DFT results

compound; space group; case; method; remark; result; measured
NiAs-type SnCu; -; -; DFT (PBEsol); -; mean atomic volume 18.3 Å^3/atom; volume = 19.33 Å³/atom (diffraction)
InSb3S6; Cmc2_1; nanosheet, 2 layers; r²SCAN+D3(BJ); -; ionization energy 6.05 eV; -
ordered LaNiGe0.5Si0.5; P-6m2; Va_{Ni}^0 (next to 3 Ge), 24-atom cell; r2SCAN meta-GGA; -; mean density of states in a window of roughly ±0.4 eV centred on EF 0.829 states/eV per atom; -
(11-20) Y2RhZn6 surface; P-3m1; 5.6 Å film; HSE12s; -; calculated VBM–CBM gap 0.00 eV; -
Y8CoAgAu; Cm; -; r2SCAN meta-GGA; -; "power reflection coefficient at 589 nm 51.18 %; refractive index at 589 nm 2.660; extinction coefficient κ (λ = 589 nm) 2.898; refractive index at 193 nm 1.183; extinction coefficient κ (λ = 193 nm) 1.523"; -
Y3Au2Ge4; C2/m; -; PET-OMat-S (machine-learned potential); -; bulk modulus B 82 GPa; -
gallium antimonide (GaSb); I-4m2; (100) face, 10.9 Å film; vdW-DF3-opt2; -; work function Φ 4.65 eV; GaSb (F-43m): work function = 4 eV (single crystal, (100) face, p-type)
AlGa5N5P; P1; -; HSE06 hybrid DFT; -; calculated VBM–CBM gap 2.51 eV; -
(10-10) IrPd2Te6 surface; P-31m; 6.2 Å film; DFT (PBEsol); -; surface energy γ 0.70 J m-2; -
Mg14YMn; P-6m2; Pb_{Mg} (next to 12 Mg), 1 in 42; MVS; -; "mean density of states in a window of roughly ±0.4 eV centred on EF 0.428 states/eV per atom; spin polarisation near the Fermi level -10.53 %; net spin magnetization integrated over the cell 14.45 μ_B; maximum spin magnetic moment on a single atom 4.265 μ_B"; -
Ca2Cr2O5; Cm; Mg_{Cr} (4-fold site), 1 in 8; HISS; not the ground state; "calculated widest band gap in the vicinity of the Fermi level 3.302 eV; calculated E_LUMO − E_HOMO 3.302 eV; net spin magnetization integrated over the cell 20 μ_B; maximum spin magnetic moment on a single atom 2.575 μ_B"; -
FrNaH2; P4/nmm; -; PET-MAD-S 1.6 (machine-learned potential); without LO-TO splitting; highest-frequency Γ mode without LO–TO splitting 730 cm-1; -
ordered Sn0.5GeSi1.5N4; Cc; -; r2SCAN meta-GGA; -; "largest normal-mode wavenumber at the simulation cell's Brillouin-zone center 1026 cm-1; excess enthalpy over a mechanical mixture of Cc Ge3Si3N8 and Cc Sn3Si3N8 3.110 meV per atom"; -
Hf6CN2; P-31m; C_{i}^0, 27-atom cell, from the pure elements; optB88-vdW; doubtful: it includes the strain energy of another functional's geometry; E_form -2.08 eV; -
NbCo; Pnma; -; PET-OMat-S (machine-learned potential); -; mean atomic volume 14.5 Å^3/atom; -
Mg16O4AsS11; Cm; -; HSE06 hybrid DFT; -; "length of lattice vector a 12.30 Å; unit-cell edge length b 15.40 Å; c lattice constant 9.014 Å"; -
MnNiSTe; R3m; -; rVV10; -; "mean density of states in a window of roughly ±0.2 eV centred on EF 0.562 states/eV per atom; average band velocity magnitude at EF 3.498 10⁵ m/s; spin polarisation near the Fermi level 32.06 %; maximum spin magnetic moment on a single atom 3.554 μ_B"; -
TiIrRh; P2/c; -; DFT (PBEsol); -; "length of lattice vector a 5.362 Å; unit-cell edge length b 7.722 Å; c lattice constant 8.511 Å; ρ_calc 13.40 g/cc; avg. NN distance rNN 2.641 Å; lattice parameter β (conventional cell) 105.2 degrees"; -
(100) ordered GaP0.2As0.4Sb0.4 surface; I-4m2; 8.2 Å film; optB88-vdW; -; ionization energy 4.80 eV; -
trigonal AlBNP; No. 156; Zn on the B site, 1 out of 9; DFT (PBEsol); doubtful; "net spin magnetization integrated over the cell 0.459 μ_B; maximum spin magnetic moment on a single atom 0.023 μ_B"; -
NiCu2Sn4; C2/m; -; HSE12; -; calculated VBM–CBM gap 0.00 eV; -
CrNiF6; R-3; -; r2SCAN meta-GGA; -; "length of lattice vector a 4.900 Å; c lattice constant 13.17 Å"; -
(100) Y4CSn2 surface; I4/mmm; 4.7 Å film; HSE06 hybrid DFT; -; calculated VBM–CBM gap 0.62 eV; -
YGa3Al2N6; P2; -; r2SCAN meta-GGA; -; mean atomic volume 12.1 Å^3/atom; -